Simulation summary

NaCl-type thulium phosphide | PBEsol (remark: without LO-TO splitting) | ω_max(Γ) 250 cm⁻¹
wurtzite cadmium selenide (P6₃mc), -3% uniaxial strain along [0001] | PBE+D3 (remark: without LO-TO splitting) | ω_max(Γ) 191 cm⁻¹
Ti₃ZrO₈ (P2) | MACE-MPA-0 (machine-learned potential) (remark: without LO-TO splitting) | ω_max(Γ) 781 cm⁻¹
NiSnPF (P4/mmm) | PBEsol (remark: without LO-TO splitting) | ω_max(Γ) 359 cm⁻¹
silicon (C2/m), +0.8% biaxial strain in the (001) plane | r2SCAN (remark: without LO-TO splitting) | ω_max(Γ) 539 cm⁻¹ [lab value: unstrained Si (diamond, Fd-3m): highest zone-centre phonon 520.2 cm⁻¹ (single crystal, 298 K, Raman scattering)]
LaAuAl3 (I4mm) | BLYP (remark: without LO-TO splitting) | ω_max(Γ) 312 cm⁻¹
ZnCd₂MgS₄ (P3m1), +1% biaxial strain in the (0001) plane | PBEsol (remark: without LO-TO splitting) | ω_max(Γ) 368 cm⁻¹
1T-titanium diselenide | optB88-vdW (remark: without LO-TO splitting) | ω_max(Γ) 284 cm⁻¹
CrMoW₂N₄ (P-3m1) | MACE-MPA-0 (machine-learned potential) (remark: without LO-TO splitting) | ω_max(Γ) 622 cm⁻¹
AgKO (F-43m) | PBE (remark: without LO-TO splitting) | ω_max(Γ) 226 cm⁻¹
B20 cobalt monosilicide (P2₁3), +1% biaxial strain in the (001) plane, other dimensions held | PBE (remark: without LO-TO splitting) | ω_max(Γ) 411 cm⁻¹ [lab value: unstrained CoSi (B20 cubic, P213): highest zone-centre phonon 423.4 cm⁻¹ (single crystal, 40 K, inelastic neutron scattering)]
ZrHfSi₄ (F222) | PET-OMat-S (machine-learned potential) (remark: without LO-TO splitting) | ω_max(Γ) 353 cm⁻¹
Ga₄Te₂SeS (P3m1), +2.4% biaxial strain in the (0001) plane, other dimensions held | PET-MAD-S 1.6+D3(BJ) (machine-learned potential) (remark: without LO-TO splitting) | ω_max(Γ) 298 cm⁻¹
cubic barium fluoride (Fm-3m) | PBE (remark: without LO-TO splitting) | ω_max(Γ) 231 cm⁻¹ [lab value: highest zone-centre phonon 240.9 cm⁻¹ (fluorite, single crystal, 300 K, Raman spectroscopy)]
fluorite-type CoSi2 (Fm-3m), -3% uniaxial strain along [111] | PBEsol (remark: without LO-TO splitting) | ω_max(Γ) 368 cm⁻¹
SiGe (P1) | r2SCAN (remark: without LO-TO splitting) | ω_max(Γ) 447 cm⁻¹ [lab value: Si0.5Ge0.5 (diamond-type random alloy, Fd-3m): highest zone-centre phonon 490 cm⁻¹ (film, 300 K, Raman scattering)]